Within GW (G0W0 from PBE), hexagonal boron nitride ((0001) in-plane biaxial strain of +1.2%) is found to have a theoretical smallest direct gap of 5.063 eV. Experiment gives BN (hexagonal (layered), P63/mmc) a smallest direct gap of 6.42 eV (film, 300 K, photocurrent excitation spectroscopy). Within r²SCAN, hexagonal WC (P-6m2) (+3.6% shear strain between [1-100] and [11-20]) (remark: without LO-TO splitting) is found to have a highest Γ-point phonon frequency of 629 cm-1. ZrHfS₄ (P2/m) was studied in HSE06@PBE, where its theoretical energy band gap equals 1.6 eV. Zr₂BiLiO₆ (Pmm2) was studied in GGA-PBEsol (remark: doubtful), where its hole eff. mass (directional harmonic avg.) equals 1.579 m0. Within WC, Ti₃P₂Te₃ (P6̄2m) (remark: doubtful) is found to have a density of states within about 0.2 eV of the Fermi energy of 0.505 states/eV per atom. Within PBE+U, titanium orthosilicate (P4₁22) is found to have a relative energy E_rel (reference: F4̄3m ordering) of 19.39 meV atom⁻¹. Within GGA-PBE, In₂CdMgSc₂O₈ (Pm) (remark: doubtful) is found to have a hole eff. mass (directional harmonic avg.) of 3.161 m0. InSc₄BN₆ (Cm) was studied in GGA-PBEsol, where its B-site bond length averaged over the 6 nearest neighbours equals 2.121 Å. Within PET-OMAD-S (machine-learned potential), Ru₃Sb₄ (C2/m) is found to have a lowest Γ-point phonon frequency excluding acoustic modes (imaginary reported as negative) of 79.29 cm-1. 1T-hafnium(IV) sulfide ((0001) in-plane biaxial strain of -3.6%, no out-of-plane cell relaxation) was studied in PBE+D3(BJ), where its lowest Γ-point phonon frequency excluding acoustic modes (imaginary reported as negative) equals 155.5 cm-1, its average ε_∞ equals 10.94 and its zero-frequency electronic refractive index (directional average) equals 3.308. As measured, unstrained HfS2 (CdI2 type, P-3m1) has an electronic permittivity of 6.2 (in the basal plane, 298 K, infrared reflectance). As measured, unstrained HfS2 (P-3m1) has a refractive index of 2.49. Within GGA-PBEsol, TiNiGe (Pnma) is found to have a theoretical energy band gap of 0.0 eV. SiGeO₄ (Cmmm) (+1.5% [001] uniaxial strain) was studied in PET-OMAD-S (machine-learned potential), where its atomic volume equals 9 Å³ per atom. 2H-carborundum (wurtzite starting geometry) was studied in SCAN (remark: doubtful: it includes the strain energy of another functional's geometry), where its formation enthalpy equals -0.3 eV atom⁻¹. When SiC (β, cubic, F-43m) is measured, the formation enthalpy is -65.3 kJ/mol (298 K). TaScGe₄ (F222) (-0.8% [100] uniaxial strain) was studied in vdW-DF-cx, where its density of states within about 0.2 eV of the Fermi energy equals 0.349 states/eV per atom. Within GGA-PBE, SiGe (Pm) (remark: doubtful: the gap is so narrow that the bands may be inverted) is found to have a conduction-band effective mass of 0.14 m0. 2H-tungsten(IV) telluride (P6₃/mmc) was studied in vdW-DF-C09 (remark: doubtful), where its hole eff. mass (directional harmonic avg.) equals 0.475 m0. Within GGA-PBEsol, cuprite-type disilver oxide ((001) in-plane biaxial strain of -1.6%) is found to have a density of 7.408 g cm⁻³, a mean NN distance of 2.037 Å, a shortest O–X distance (X in the first shell) of 2.037 Å, a maximum first-shell O–neighbour separation r_max of 2.037 Å and a strain perpendicular to the (001) plane of 3.120 %. As measured, unstrained Ag2O (Pn-3m) has a density of 7.1 g/cm³ (293 to 298 K). Within GGA-PBEsol, HfZrTi2O8 (Pm) (+1.5% uniaxial strain along [010]) is found to have an energy relative to the unstrained structure of 1.125 meV atom⁻¹ and a uniaxial normal stress (compression negative) of 2.601 GPa. PtMg₂Li (Fm3̄m) was studied in PET-OMAD-S (machine-learned potential), where its lowest Γ-point phonon frequency excluding acoustic modes (imaginary reported as negative) equals 157.7 cm-1. Within LDA, Sn₄CuAu₃ (C2/m) ((001) in-plane biaxial strain of -1%) is found to have an atomic volume of 21 Å³ per atom. Within MACE-MPA-0 (machine-learned potential), La3TiAl2O9 (Cmmm) is found to have an atomic volume of 12 Å³ per atom. Within PBEsol+U, chromium(III) tantalate (Cmmm) is found to have a magnetization M of 0.5 μ_B/atom. Within PET-OMat-S (machine-learned potential), Fe6SnGeC2 (P4/mmm) (remark: without LO-TO splitting) is found to have a highest Γ-point phonon frequency of 756 cm-1. Within r2SCAN+rVV10, a 2D sheet of MnSb₂F₁₂ (uniaxial ΔL/L_0 = +0.75% along the in-plane direction orthogonal to a shortest lattice vector) is found to have a magnetization M of 0.3 μ_B/atom. GeSi2 (Cm) (+0.75% biaxial strain in the (001) plane) was studied in PET-OMat-S (machine-learned potential), where its energy relative to the unstrained structure equals 1.070 meV atom⁻¹ and its direction-averaged in-plane stress σ_ip (positive for tension) equals 1.083 GPa. Within GGA-PBEsol, potassium lutetium sulfide (R3̄m) ((101̄0) in-plane biaxial strain of +3%, no out-of-plane cell relaxation) is found to have a lowest Γ-point phonon frequency excluding acoustic modes (imaginary reported as negative) of 81.46 cm-1, an average ε_∞ of 4.982 and a zero-frequency electronic refractive index (directional average) of 2.232. Ru₂WZr₃Si₃ (Amm2) was studied in SCAN, where its density of states within about 0.2 eV of the Fermi energy equals 0.350 states/eV per atom. Within MACE-MPA-0 (machine-learned potential), Zn₄Mg₃O₇ (R3m) (R3m ordering, 29% unlike pairs) is found to have an atomic volume of 12 Å³ per atom. RhPd₃ (Pm3̄m) was studied in SevenNet-l3i5 (machine-learned potential), where its bulk modulus B_0 equals 178 GPa. Ge₂Si₃ (C2/m) ((001) in-plane biaxial strain of +2%) was studied in GGA-PBEsol, where its atomic volume equals 22 Å³ per atom. Within GGA-PBE, CoRh (R3̄m) ((0001) in-plane biaxial strain of +3%) (remark: doubtful) is found to have an energy relative to the unstrained structure of 29.41 meV atom⁻¹. SnCa₃I₈ (P3m1) ((0001) in-plane biaxial strain of -0.5%) was studied in LDA (remark: doubtful), where its hole eff. mass (directional harmonic avg.) equals 1.838 m0.